DFT results

compound & symmetry & system & method & remark & result & measured \\
\hline
half-Heusler BiPtY & - & biaxially strained by -3% in the (111) plane & PBEsol & without LO-TO splitting & highest-frequency Γ mode without LO–TO splitting 177 cm⁻¹ & - \\
BaSnO2 & P4mm & - & PBE0@PBE & - & calculated smallest direct gap 2.480 eV & - \\
AlAuO$_{3}$ & C2/c, No. 15 & - & WC & - & electron effective mass 0.98 m_0 & - \\
In$_{2}$O$_{4}$Zn & I4/mmm, No. 139 & lattice parameters set to ZnLa$_{2}$O$_{4}$ values & PBEsol & - & electronic density of states near the Fermi level (within about 0.2 eV) 0.135 states/eV per atom & - \\
GaGe$_{2}$SbTe$_{5}$ & P3m1, No. 156 & - & rev-vdW-DF2 & - & lattice parameter along the a axis 4.195 Å; cell parameter along the c axis 16.77 Å; D$_{calc}$ 6.335 g/cm3; average nearest-neighbor distance ⟨d$_{NN}$⟩ 2.928 Å; smallest first-neighbour distance of antimony 3.003 Å; largest Sb–ligand distance in the first coordination shell 3.186 Å & - \\
CN$_{3}$Zr$_{6}$ & R3, No. 146 & +1.5% uniaxial strain parallel to [0001] & r2SCAN & - & average volume per atom 14.8 Å³/atom & - \\
Fe3CoB4 & Pm & -2% uniaxial strain along [001] & r2SCAN & - & magnetic moment 0.66 μB per atom & - \\
GeO$_{8}$SiTi$_{2}$ & C2/m, No. 12 & - & r2SCAN & - & average Ti-site bond length (6 nearest neighbors) 1.949 Å & - \\
rutile O$_{2}$Ti & - & - & rigid-ion Morse (force field) & without LO-TO splitting & highest-frequency Γ mode without LO–TO splitting 883 cm⁻¹ & highest zone-centre phonon 828 cm⁻¹ (300 K, polarised Raman) \\
wurtzite MgO & - & - & PBEsol & - & average volume per atom 11.8 Å³/atom & MgO (Fm-3m): volume 9.34 Å³/atom (300 K, diffraction) \\
InS & - & atomically thin sheet, uniaxial Δa/a$_{0}$ = -2.4%, with a the shortest lattice vector & AM05 & doubtful & hole effective mass (harmonic mean over directions) 2.789 m_0 & - \\
Co$_{2}$NiPd & P2$_{1}$/m, No. 11 & - & PBEsol & - & smallest first-neighbour distance of nickel 2.472 Å; largest Ni–ligand distance in the first coordination shell 2.654 Å & - \\
D023 ZrAl3 & I4/mmm & - & PBE & - & ΔE$_{f}$ -0.49 eV per atom & formation enthalpy -206.4 kJ/mol, or -0.5348 eV/atom (D023 tetragonal (tI16), 298 K, solution calorimetry in liquid Al) \\
CdPbTe$_{2}$ & R$\bar{3}$m, No. 166 & - & PBE & - & electronic density of states near the Fermi level (within about 0.2 eV) 0.083 states/eV per atom & - \\
CSiTaTi & R3m, No. 160 & - & PBE & - & average volume per atom 13.6 Å³/atom & - \\
HfMoS$_{5}$ & Pm, No. 6 & at a pressure of 2.5 GPa & PBE & - & electronic density of states near the Fermi level (within about 0.4 eV) 0.225 states/eV per atom & - \\
Ag$_{2}$Cu$_{3}$PdSn$_{2}$ & Pm, No. 6 & - & PET-OMAD-S (machine-learned potential) & - & average volume per atom 15.6 Å³/atom & - \\
B$_{2}$HfTi & Pmc2$_{1}$, No. 26 & biaxially strained by -1.5% in the (001) plane & PBE & - & average volume per atom 11.6 Å³/atom & - \\
stishovite (SiO2) & P42/mnm & -3.6% uniaxial strain along [110], other dimensions held & LDA & - & energy relative to the unstrained structure 23.00 meV atom⁻¹; axial stress under uniaxial loading (tensile positive) -28.30 GPa & - \\
CNTi$_{2}$ & R$\bar{3}$m, No. 166 & +4.5% axial strain along [1$\bar{1}$00] at fixed cross-section & PBE & - & electronic density of states near the Fermi level (within about 0.2 eV) 0.355 states/eV per atom; avg. Fermi velocity v$_{F}$ 5.632 10⁵ m/s; energy relative to the unstrained structure 28.51 meV atom⁻¹; axial stress under uniaxial loading (tensile positive) 20.46 GPa & - \\
Ru2GeSi & P21 & - & optB86b-vdW & doubtful: the gap is so narrow that the bands may be crossed or inverted & calculated smallest direct gap 0.275 eV & RuSi0.5Ge0.5 (alloy, P213): band gap 0.2 eV (electrical transport) \\
Fe4Co3Mn & Cmmm & - & PBE & - & magnetic moment 2.19 μB per atom & - \\
As$_{6}$In$_{7}$P & R3, No. 146 & - & PBEsol & - & lowest zone-centre optic mode frequency (negative when imaginary) 54.78 cm⁻¹ & - \\
Li$_{2}$NiO$_{8}$W$_{2}$ & P$\bar{1}$, No. 2 & biaxially strained by +1% in the (010) plane & mBJ & - & highest spin magnetic moment among all atomic sites 1.819 μ_B & Li2NiO8W2 (P-1): ordered moment 1.8 μB (for Ni, at 1.5 K, by neutron diffraction, on a powder) \\